{"compound": "Sr2CuF6", "space_group": "P21, monoclinic", "method": "DFT-PBEsol", "V/N [Å³/atom]": 15, "experiment": "Sr2CuF6 (Cmce): volume 14.88 Å³/atom (diffraction)"}
{"compound": "TiPtAl2", "space_group": "Cmcm", "method": "DFT (r2SCAN)", "V/N [Å³/atom]": 16}
{"compound": "Tl2ZnSiTe4", "space_group": "I-42m", "method": "DFT (r2SCAN)", "V/N [Å³/atom]": 31}
{"compound": "CsNaCr2As2", "space_group": "P4/nmm, tetragonal", "method": "DFT (r2SCAN)", "V/N [Å³/atom]": 30}
{"compound": "K2AgPtO4", "space_group": "Cmmm, orthorhombic", "method": "DFT (r2SCAN)", "V/N [Å³/atom]": 15}
{"compound": "LiZnHB2O5", "space_group": "P1, triclinic", "method": "hybrid DFT (HSE06)", "V/N [Å³/atom]": 10}
{"compound": "SrPrCrO4", "space_group": "I4mm, tetragonal", "method": "r²SCAN+U", "V/N [Å³/atom]": 13}
{"compound": "TiFeSb", "space_group": "F-43m", "method": "DFT (r2SCAN)", "V/N [Å³/atom]": 18}